compound, symmetry, system, method, result, experiment
TlPF6, "R-3m, #166", "-1% biaxial strain in the (0001) plane, indexed on the ordered cell", HSE06@PBE, calculated largest eigenvalue gap in the neighborhood of the Fermi level 7.106 eV; calculated energy gap between occupied and unoccupied states 7.106 eV, -
SrC2-II, -, -, HSE06@PBE, calculated largest eigenvalue gap in the neighborhood of the Fermi level 3.433 eV; calculated energy gap between occupied and unoccupied states 3.433 eV, -
ordered ZrSnS3.5Se0.5, "P3m1, #156", -, HSEsol, calculated largest eigenvalue gap in the neighborhood of the Fermi level 1.032 eV; calculated energy gap between occupied and unoccupied states 1.032 eV, -
B3 ZnO, -, "neutral H interstitial (H_i), simulation box of 32 atoms", mBJ, calculated largest eigenvalue gap in the neighborhood of the Fermi level 2.223 eV; calculated energy gap between occupied and unoccupied states 0.000 eV, "undoped ZnO (zinc blende, F-43m): band gap = 3.27 eV"
Ga2Al3Sb5, Cm, -, PBE, calculated largest eigenvalue gap in the neighborhood of the Fermi level 0.580 eV; calculated energy gap between occupied and unoccupied states 0.580 eV, -
LiBaF3, Pm-3m, "Co substituting for Li, 1 in 8", PBEsol, calculated largest eigenvalue gap in the neighborhood of the Fermi level 4.788 eV, undoped LiBaF3 (Pm-3m): band gap = 9.8 eV
ordered Mg0.5Hg0.5Se, "R3m, #160", "substitutional Te impurity at the Se site (Te_Se) (next to 1 Hg and 3 Mg), 1 out of 14", HSE06@PBE, calculated largest eigenvalue gap in the neighborhood of the Fermi level 1.164 eV; calculated energy gap between occupied and unoccupied states 1.164 eV, -
Mo3SSe3Te2, -, "neutral Mo vacancy (next to 2 S, 2 Se and 2 Te) in a sheet, 27-atom cell", HSE06@PBE, calculated largest eigenvalue gap in the neighborhood of the Fermi level 0.740 eV, -
ordered Mg0.25Zn0.75O, "P3m1, #156", -, HSE06, calculated largest eigenvalue gap in the neighborhood of the Fermi level 2.929 eV; calculated energy gap between occupied and unoccupied states 2.929 eV, "Mg0.25Zn0.75O (alloy, P63mc): band gap = 3.83 eV (film, optical absorption)"
WSeTe, "P-6m2, #187", -, LDA, calculated largest eigenvalue gap in the neighborhood of the Fermi level 0.656 eV; calculated energy gap between occupied and unoccupied states 0.656 eV, -
ordered CsMgBr1.5I1.5, "Pm, #6", "substitutional Te impurity at the I site (Te_I) (site 1 of 3), x_Te = 11.1%", HSE06, calculated largest eigenvalue gap in the neighborhood of the Fermi level 2.483 eV; calculated energy gap between occupied and unoccupied states 1.492 eV; maximum site-projected spin moment 0.420 μB, -
hexagonal CsMgCl3, -, -, PBE+D3, calculated largest eigenvalue gap in the neighborhood of the Fermi level 5.297 eV; calculated energy gap between occupied and unoccupied states 5.297 eV, band gap = 8.5 eV